Simulation summary

compound  symmetry  case  experiment  theory  remark  result
TiMoSi2  Pmmm  -  -  DFT-LDA  -  bulk modulus B 186 GPa
In8PAs7  Pm  -  -  DFT (PBE)  -  average distance from the In site to its 4 nearest neighbors 2.668 Å
SnSSe  P-3m1  same cell size and shape as WSSe  -  DFT-LDA  -  average DOS within approximately ±0.2 eV of the Fermi level 0.514 states/eV per atom
Sc2SeTe2  -  two-dimensional structure, uniaxially strained in-plane by +1.2%, normal to a shortest lattice vector  -  GLLB-SC  -  directionally averaged hole effective mass (harmonic mean) 0.233 mₑ
PtCu3  Pm-3m  -  -  MEAM (force field)  -  atomic volume 12.7 Å³ per atom
Ga2SeS  P-6m2  -  -  hybrid DFT (HSE06)  -  calculated smallest valence-to-conduction band gap at the same k-point 1.930 eV
beta-titanium  -  -  volume = 17.68 Å³/atom (298 K, diffraction)  DFT (PBE)  doubtful  atomic volume 17.3 Å³ per atom
Zr4TaC5  I4/mmm  -  -  WC  -  average DOS within approximately ±0.2 eV of the Fermi level 0.203 states/eV per atom
L12 Fe3Pt  -  -  saturation moment per atom = 2.24 μB (Cu3Au type, 0 K, ordered state)  DFT (PBEsol)  -  net magnetization 2.09 Bohr magnetons per atom
NiAs-type barium oxide  -  -  BaO (Fm-3m): highest zone-centre phonon = 146 cm⁻¹ (infrared TO mode)  DFT (r2SCAN)  without LO-TO splitting  maximum zone-center phonon frequency (no LO-TO splitting) 432 cm^-1
Zr2W3N5  I4/mmm  -  -  DFT (PBEsol)  -  heat of formation -0.73 eV atom⁻¹
rutile tin dioxide  -  +3% [001] uniaxial strain  unstrained SnO2 (rutile, P42/mnm): highest zone-centre phonon = 776 cm⁻¹ (B2g Raman)  DFT-LDA  without LO-TO splitting  maximum zone-center phonon frequency (no LO-TO splitting) 743 cm^-1